Computed values

Bi2O2Se (space group No. 139), +1.5% (110) biaxial strain by SCAN+rVV10 => volume per atom 18.8 Å³ per atom [lab value: unstrained Bi2O2Se (I4/mmm): volume 18.49 Å³/atom (diffraction)]